{"compound": "Sr₃Cu₂Fe₂O₅Se₂", "space_group": "I4/mmm, No. 139", "method": "r2SCAN", "largest site-resolved magnetic moment [μ_B]": 3.59, "μ0M [T]": 0.00, "measured": "ordered moment = 3.6 μB (for Fe, 2 K, neutron powder diffraction)"}
{"compound": "BaMnGe", "space_group": "P4/nmm, No. 129", "method": "r2SCAN", "shear modulus [GPa]": 23.3, "modulus of elasticity [GPa]": 56}
{"compound": "Mn₃As", "space_group": "Cmcm, No. 63", "system": "transition: Néel", "method": "PBE linear response", "Weiss constant θ from linear-response Jij [K]": -1933}
{"compound": "Mn₅GeO₈", "space_group": "Imm2, No. 44", "method": "r2SCAN", "calculated bandgap [eV]": 0.00}